Simulation summary

DFT-r2SCAN gives Hf₃PtN (Pnma) a net moment of 0.00 μB/atom.
DFT-r2SCAN gives Bi2O2Te (I4/mmm) a shear modulus of 35 GPa and a Young's modulus of 92 GPa.
As measured, CsCuZrS3 (Cmcm) has a band gap of 1.42 eV (diffuse reflectance). DD-r2SCANH with spin-orbit coupling gives CsCuZrS3 (Cmcm) a computed band gap of 1.74 eV.
r2SCAN+U predicts that CaMg3Ti4O12 (Im-3) has a net moment of 0.00 μB/atom.
HSE06, on the structure from r2SCAN+U gives Sr3Fe2O5 (Immm) an electronic permittivity of 4.39.
DFT-r2SCAN gives ordered In₀.₁₂₅Al₀.₈₇₅As (F4̄3m) a shear modulus of 42 GPa and a Young's modulus of 106 GPa.
r2SCAN+U predicts that NaYMnWO6 (P21) has an energy of formation of -2.70 eV/atom.
r2SCAN, for the best-conducting or the mean polarisation predicts that Hf₂TiN (P6₃/mmc) (remark: above a zero of ε1 at 0.77 eV that is too damped to count) has an energy of the lowest plasmon for the best-conducting or the mean polarisation of 15.99 eV.
Meep, on r2SCAN+rVV10 gives Sb₃Te₂S (P3̄m1) a wire-grid extinction ratio at 193 nm of 6.7 dB and a wire-grid transmittance at 193 nm of 20 %.
In the lab, CuTi2O2(PO4)2 (P21/c) shows a density of 3.729 g/cm³ (α, powder, calculated from X-ray cell, X-ray diffraction). r2SCANh predicts that CuTi₂O₂(PO₄)₂ (P2₁/c) has a computed least direct gap of 2.98 eV, a density of 3.62 g/cm³ and an energy above competing phases of -5 meV/atom.
DFT-HSE06 gives Rb₂Cu₂SnTe₄ (Ibam) a computed band gap of 1.21 eV.
r2SCANh gives BaCu2GeSe4 (P3121) a net moment of 0.00 μB/atom.
DFT-HSE06 predicts that Ge₂Te₃ (R3̄) has a computed band gap of 0.79 eV.
DFT-r2SCAN gives MnCu₅ (C2/m) a density of 8.61 g/cm³, an energy above competing phases of 26 meV/atom, a cohesive energy of 3.79 eV/atom and a states at Fermi level of 0.35 per eV per atom.
DFT-r2SCAN gives W₂OsB₂ (Pnnm) a volume of 11.2 Å³/atom.
PBEsol, with HSE06's band energies gives CuAlS₂ (copper aluminum disulfide) (P4̄m2) (carriers: holes) an acoustic phonons' share of the holes' resistance, to the nearest 5% of 5 % and a holes' density-of-states mass on HSE06's bands of 1.39 mₑ.
DFT-HSE06 gives ZnAlON (Pmc2₁) a lattice thermal conductivity in its best direction at 300 K by the Boltzmann equation in HSE06 of 29.93 W/(m K).
DFT-r2SCAN gives the (001) surface of Pr5As4S (I4/m) a surface energy of 0.67 J/m2.
DFT-r2SCAN gives Ba₃NiO₄ (R3̄c) a bulk modulus of 79 GPa.
DFT-r2SCAN predicts that Ca₃Ga₃N₅ (P1̄) has a density of 4.37 g/cm³, an energy above competing phases of 37 meV/atom and a cohesive energy of 4.35 eV/atom.
strained cells' levels (r2SCAN, without spin-orbit coupling) gives MgHgTe2 (R3m) a holes' deformation potential of 1.8 eV.
DFT-r2SCAN gives Ga4GeSb2Se (I-4) an electronic permittivity by r2SCAN of 14.34.
G0W0 from r2SCAN predicts that TiV₃C₄ (I4/mmm) has a lifetime of electrons at 2 eV by G0W0 of 2.7 fs, an inelastic mean free path of electrons at 2 eV by G0W0 of 0.6 nm, an inelastic mean free path of electrons at 5 eV by G0W0 of 0.8 nm, a lifetime of holes at 2 eV by G0W0 of 8.2 fs and an inelastic mean free path of holes at 2 eV by G0W0 of 5.6 nm.
DFT-r2SCAN gives RbTbS₂ (R3̄m) an energy of formation of -2.16 eV/atom.